DFT results

SrRh2SiGe (space group Fmm2, orthorhombic), chemically ordered, I4mm; r²SCAN; mean density of states in a window of roughly ±0.4 eV centred on E_F 0.314 states/eV per atom
La2Y4Au4ZnAgIn6 (space group Imm2, orthorhombic); BEEF-vdW; mean density of states in a window of roughly ±0.4 eV centred on E_F 0.520 states/eV per atom
Zn3Mg3Se5Te (space group C2/m, monoclinic); PBEsol; mean density of states in a window of roughly ±0.4 eV centred on E_F 0.270 states/eV per atom
CoNi7B4 (space group Amm2, orthorhombic), +2% strain along the [001] axis, no transverse cell relaxation; SOGGA; mean density of states in a window of roughly ±0.4 eV centred on E_F 0.744 states/eV per atom; degree of spin polarisation around E_F -7.82 %; maximum spin magnetic moment on a single atom 0.542 μB
Co3GeSi (space group Cmcm, orthorhombic), opposite spins on successive (100) layers; WC; mean density of states in a window of roughly ±0.4 eV centred on E_F 0.898 states/eV per atom; maximum spin magnetic moment on a single atom 0.096 μB
TiRuSi (space group Pnma, orthorhombic), uniaxial strain ∥ [010]: +1%; mBEEF (remark: doubtful: the average over energy may be far from the value at the Fermi level itself, and can even change the other way); mean density of states in a window of roughly ±0.4 eV centred on E_F 0.426 states/eV per atom
Pt5Cu7 (space group Cm, monoclinic), +3% isotropic strain within the (001) plane; vdW-DF-C09; mean density of states in a window of roughly ±0.4 eV centred on E_F 0.651 states/eV per atom
CoAg2Sb8 (space group P-1); LDA (VWN); mean density of states in a window of roughly ±0.4 eV centred on E_F 0.480 states/eV per atom
HfCoSi (space group Pnma, orthorhombic), (010) in-plane biaxial strain of +2%, no out-of-plane cell relaxation; PBEsol; mean density of states in a window of roughly ±0.4 eV centred on E_F 0.697 states/eV per atom; strain-induced change in total energy 14.57 meV per atom; mean in-plane stress (negative in compression) 8.065 GPa
C12H8N2Te4 (space group P-1, triclinic), +1% isotropic strain within the (001) plane; r²SCAN+D3(BJ); mean density of states in a window of roughly ±0.4 eV centred on E_F 0.085 states/eV per atom; strain-induced change in total energy 0.060 meV per atom; mean in-plane stress (negative in compression) 0.220 GPa
W6Os7 (space group R-3m, rhombohedral); LDA; mean density of states in a window of roughly ±0.4 eV centred on E_F 0.834 states/eV per atom
YTiNi (space group Pnma, orthorhombic), lattice fixed to that of ScTiNi; r²SCAN; mean density of states in a window of roughly ±0.4 eV centred on E_F 0.774 states/eV per atom; Voigt–Reuss–Hill shear modulus 31.89 GPa; Hill-averaged Young's modulus 89.18 GPa; Poisson's ratio (Voigt–Reuss–Hill average) 0.398; polycrystalline P-wave velocity 5.394 km/s; polycrystalline transverse sound velocity 2.220 km/s
SnWS4 (space group P-4m2, tetragonal), lattice fixed to that of TiSnS4; r²SCAN; mean density of states in a window of roughly ±0.4 eV centred on E_F 0.314 states/eV per atom
Nb4CuTe8 (space group F-43m, cubic), lattice fixed to that of V4CuTe8; LDA; mean density of states in a window of roughly ±0.4 eV centred on E_F 0.798 states/eV per atom
dichromium triselenide (space group P-31c, trigonal), (0001) in-plane biaxial strain of +3%, no out-of-plane cell relaxation; r²SCAN; mean density of states in a window of roughly ±0.4 eV centred on E_F 0.169 states/eV per atom; degree of spin polarisation around E_F 86.01 %; maximum spin magnetic moment on a single atom 3.291 μB; strain-induced change in total energy 16.97 meV per atom; mean in-plane stress (negative in compression) 4.228 GPa; vs lab value: unstrained Cr2Se3 (R-3): ordered moment = 2.6 μB (for Cr, 6.5 K, quoted from the magnetic structure study of Adachi et al.)
ZrSeTe (space group Cm, monoclinic); vdW-DF-C09; mean density of states in a window of roughly ±0.4 eV centred on E_F 0.217 states/eV per atom